First-principles data

Li₃AlP₂ (space group #72) | PET-OMAD-S (machine-learned potential) | G_H 20.09 GPa | VRH-averaged elastic modulus E 52.03 GPa | isotropic Poisson ratio (VRH) 0.295 | aggregate compressional wave velocity V_P 6.025 km/s | speed of sound (shear waves, polycrystal) 3.251 km/s | θ_D from elastic constants 428.9 K
MgSe2 (space group I4/mcm) | AM05 | calculated VBM–CBM gap 0.00 eV
Sc₃Hf₂ZrP₆ (space group #12) | LDA (remark: doubtful: it includes the strain energy of another functional's geometry) | formation energy per atom -1.50 eV per atom
Li₂SrTiO₄ (space group #121) | PBEsol | wavenumber of the lowest-lying optical phonon at the Brillouin zone centre (negative if imaginary) 179.9 cm-1 | mean electronic dielectric constant ε_∞ 3.721 | directionally averaged long-wavelength refractive index 1.929 | n_e − n_o 0.028
GdSH (space group #194) | PET-OMat-S (machine-learned potential) | wavenumber of the lowest-lying optical phonon at the Brillouin zone centre (negative if imaginary) 85.15 cm-1
ordered CSi₁.₅Ge₂.₅ (space group #160) | PET-OMAD-S (machine-learned potential) | C44 52.93 GPa | isotropic Poisson ratio (VRH) 0.253 | theoretical Vickers hardness (H_v, empirical model) 8.563 GPa | aggregate compressional wave velocity V_P 6.167 km/s | speed of sound (shear waves, polycrystal) 3.545 km/s | θ_D from elastic constants 452.8 K
Nb₃Mo₃AgAl (space group #146) | PBEsol | calculated VBM–CBM gap 0.00 eV
rock-salt CdS (space group Fm-3m), +1.5% uniaxial strain along [001] | PET-OMAD-S (machine-learned potential) (remark: without LO-TO splitting) | maximum zone-center phonon frequency (no LO-TO splitting) 155 cm-1; vs experimental value: CdS (F-43m): highest zone-centre phonon = 246 cm⁻¹ (film, 4.1 nm, 100 K, in situ resonant Raman)
KNaO (space group #129) | MACE-MPA-0 (machine-learned potential) | cell volume per atom 17.2 Å³/atom
MgSeO (space group #198) | PET-OMAD-S (machine-learned potential) | speed of sound (shear waves, polycrystal) 2.827 km/s | θ_D from elastic constants 383.9 K
ordered In₀.₇₅Ga₀.₂₅P₀.₂₅Sb₀.₇₅ (space group #160) | OFR2 (remark: doubtful: it includes the strain energy of another functional's geometry) | formation energy per atom -0.17 eV per atom
BaCN₂ (space group #166), (0001) in-plane biaxial strain of -0.5% | GW (G0W0 from r²SCAN) | calculated smallest valence-to-conduction band gap at the same k-point 5.803 eV
MoAl₂Cu (space group #123) | EAM (force field) (remark: doubtful: it relaxed to a cell whose proportions differ from the given one's by over 8%) | G_H 31.95 GPa | VRH-averaged elastic modulus E 87.14 GPa | C11 174.9 GPa | C12 54.44 GPa | C13 87.66 GPa | C33 150.2 GPa
ordered CsVTe₀.₅S₀.₅Se₂ (space group #1) | r2SCAN (remark: without LO-TO splitting) | maximum zone-center phonon frequency (no LO-TO splitting) 447 cm-1
SnSi3 (space group P-4m2), at 2 GPa | PBEsol | cell volume per atom 22.7 Å³/atom
SnSi₈C (space group #160) | r2SCAN | formation energy per atom 0.30 eV per atom
Ti₂Ge₅C₇ (space group #160) | r2SCAN | cell volume per atom 12.3 Å³/atom
Ti₂MnB₆ (space group #166) | PET-OMat-S (machine-learned potential) | wavenumber of the lowest-lying optical phonon at the Brillouin zone centre (negative if imaginary) 206.1 cm-1
ZrAuGe₂ (space group #129) | HSE12s | cell volume per atom 18.0 Å³/atom
Ti₂Ta (space group #63), lattice parameters set to Ti₂V values | HSE06 | calculated VBM–CBM gap 0.00 eV
Sn3Pb3S2Se4 (space group C2) | SOGGA (remark: doubtful: the cell and its end members may not have kept one structure) | ΔE_mix vs. Immm Pb₃SSe₂ and Immm Sn₃SSe₂ 1.357 meV/atom
Ba2ScSbO6 (space group Fm-3m), +2.25% biaxial strain in the (001) plane | r²SCANh+SOC | calculated smallest valence-to-conduction band gap at the same k-point 4.910 eV; vs experimental value: unstrained Ba2ScSbO6 (Fm-3m): band gap = 4.2 eV (powder, diffuse reflectance)
BaScAu₂ (space group #123) | HSE06 | wavenumber of the lowest-lying optical phonon at the Brillouin zone centre (negative if imaginary) 58.26 cm-1
ordered Sn₂.₅Si₁.₅C (space group #160) | PET-MAD-S 1.6 (machine-learned potential) | formation energy per atom 0.62 eV per atom